First-principles data

Q: What does optPBE-vdW give for Sc2RhSn [P4/mmm]?
A: The formation energy per atom is -0.78 eV atom⁻¹.

Task: estimate the CHGNet 0.3.0 (machine-learned potential) result for ZrNi2P2 [I4/mmm] (+1% biaxial strain parallel to (100), zero out-of-plane strain).
Answer: strain energy 2.695 meV per atom and average in-plane stress (tensile positive) 3.092 GPa

Q: What does r2SCAN+D3(BJ) give for MgNb2O6 [P21/c] (remark: doubtful)?
A: The average electron effective mass is 1.65 m₀.

Q: What does DFT (PBEsol) give for ordered ZrGe0.5Sn0.5O4 [I-4]?
A: The calculated smallest direct gap is 3.598 eV.

Task: estimate the WC result for ordered GaAs0.5Sb0.5 [P3m1] (under an applied pressure of 6 GPa).
Answer: cell volume per atom 23.7 Å^3/atom

Q: What does GFN1-xTB (tight binding) give for ordered GaP0.4As0.4Sb0.2 [R3m]?
A: The cell volume per atom is 24.3 Å^3/atom.

Q: What does DFT (PBEsol) give for CaLaAgTe3 [P2_1/m]?
A: The minimum optical phonon frequency ω_min at the Γ point (imaginary modes negative) is 35.74 1/cm.

Task: estimate the WC result for VSn [R-3m].
Answer: N(E) within ~0.2 eV of E_F 1.291 states/eV per atom and average v_F 2.823 10⁵ m/s

Task: estimate the SOGGA result for Sr2SbBr [P4/mmm].
Answer: bulk modulus 31 GPa

Q: What does PET-OMAD-S (machine-learned potential) give for ZrSiC2 [P3m1]?
A: The cell volume per atom is 13.2 Å^3/atom.

Q: What does DFT (PBEsol) give for Mg3PdZn2 [P4/mmm]?
A: The formation energy per atom is -0.30 eV atom⁻¹.

Task: estimate the DFT-LDA result for WTi3CN [Amm2].
Answer: calculated energy band gap 0.00 eV

Q: What does rev-vdW-DF2 give for ordered ZrS0.5Se0.5Te [P3m1] (+1% [11-20] uniaxial strain)?
A: The N(E) within ~0.2 eV of E_F is 0.235 states/eV per atom, the strain energy is 0.613 meV per atom and the σ (uniaxial, tension positive) is 0.803 GPa.

Task: estimate the DFT (PBEsol) result for Na2LiAg3C6 [R32] (+1.5% [11-20] uniaxial strain).
Answer: minimum optical phonon frequency ω_min at the Γ point (imaginary modes negative) 33.59 1/cm, ε_∞ (isotropic average) 3.831 and directionally averaged long-wavelength refractive index 1.957

Task: estimate the LAK result for BaSrWAlO6 [F-43m].
Answer: N(E) within ~0.4 eV of E_F 0.476 states/eV per atom

Q: What does WC give for Sr3SnO4 [Amm2]?
A: The calculated smallest direct gap is 2.123 eV.

Task: estimate the r2SCAN meta-GGA result for Ba2PbSnO6 [C2/m] (remark: doubtful).
Answer: hole conductivity effective mass (directional harmonic mean) 1.732 m₀

Q: What does r2SCAN-L give for rhombohedral Sb [R-3m]?
A: The cell volume per atom is 32.3 Å^3/atom.
Experimentally, it has a volume of 29.99 Å³/atom (78 K, diffraction).

Q: What does HSE06 hybrid DFT give for Cu2AuIn [P4/mmm]?
A: The Debye temperature from elastic wave velocities is 242.6 K.

Task: estimate the DFT (PBEsol) result for wurtzite InSb [P63mc] (-3% biaxial strain in the (0001) plane).
Answer: strain energy 18.91 meV per atom and average in-plane stress (tensile positive) -3.014 GPa

Task: estimate the rMS-RPBEl result for Fr2GeCl4 [I4/mmm].
Answer: hole conductivity effective mass (directional harmonic mean) 0.312 m₀

Q: What does DFT (PBEsol) give for BaLa2ZnSe5 [I4/mcm]?
A: The stiffness matrix element C13 is 35.52 GPa, the stiffness matrix element C33 is 95.01 GPa, the stiffness matrix element C44 is 27.44 GPa, the Poisson's ratio ν_H in the Hill approximation is 0.281, the polycrystalline longitudinal sound velocity is 3.844 km/s and the S-wave velocity of the polycrystalline material is 2.122 km/s.

Q: What does r2SCAN meta-GGA give for VRh [Cmmm] (-0.8% uniaxial strain along [001]) (remark: without LO-TO splitting)?
A: The top zone-centre optical mode is 323 1/cm.

Task: estimate the DFT (PBEsol) result for ordered Cd0.25Zn0.75S0.25Te0.75 [R3m].
Answer: average electron effective mass 0.09 m₀

Task: estimate the HSE06 hybrid DFT result for Eu2O2Se [P-3m1] (-3% [11-20] uniaxial strain).
Answer: cell volume per atom 18.0 Å^3/atom

Q: What does r2SCAN meta-GGA give for La2NiO2 [I4/mmm]?
A: The D_calc is 6.018 g/cc, the ⟨d_NN⟩ is 2.570 Å and the average bond length from Ni to its 22 closest atoms is 3.747 Å.

Q: What does PET-MAD-S 1.6+D3(BJ) (machine-learned potential) give for In7As3Sb4 [R3m]?
A: The minimum optical phonon frequency ω_min at the Γ point (imaginary modes negative) is 21.65 1/cm, the average lattice thermal conductivity at 300 K is 9.646 W/(m·K), the κ_ph(300 K) perpendicular to the c axis is 9.962 W/(m·K), the lattice thermal conductivity κ_L along c at 300 K is 9.014 W/(m·K) and the orientation-averaged phonon thermal conductivity at 300 K for isotopically pure material is 9.679 W/(m·K).

Task: estimate the r2SCAN meta-GGA result for Mg2BN2Br [C2/c].
Answer: length of lattice vector a 9.143 Å, length of lattice vector b 6.618 Å, cell length c 6.490 Å, D_calc 3.000 g/cc, ⟨d_NN⟩ 1.810 Å and lattice angle β of the conventional cell 109.4 deg
In the lab, it shows a = 9.151, b = 6.621, c = 6.476 Å (powder diffraction, on the paper's own axes). In the lab, Mg2BN2Br (monoclinic) shows a density of 3.004 g/cm³ (powder, X-ray density).

Q: What does r2SCAN+SOC give for La3LuS6 [P3m1]?
A: The formation energy per atom is -2.39 eV atom⁻¹.

Q: What does PET-OMat-S (machine-learned potential) give for Li2Mg2SbBi [P4mm]?
A: The Voigt–Reuss–Hill shear modulus is 10.93 GPa, the polycrystalline Young's modulus (Hill) is 28.51 GPa, the stiffness matrix element C11 is 57.51 GPa, the stiffness matrix element C12 is 2.02 GPa, the stiffness matrix element C13 is 12.60 GPa and the stiffness matrix element C33 is 49.69 GPa.

Task: estimate the r2SCAN meta-GGA result for Mg3NSb [Pm-3m].
Answer: length of lattice vector a 4.340 Å, D_calc 4.240 g/cc, ⟨d_NN⟩ 2.350 Å, d_min(Sb–first shell) 3.069 Å and longest center-to-vertex distance in the Sb coordination polyhedron 3.069 Å

Q: What does DFT-LDA give for ordered Mg0.5Zn0.5Se [P-4m2]?
A: The formation energy per atom is -0.94 eV atom⁻¹.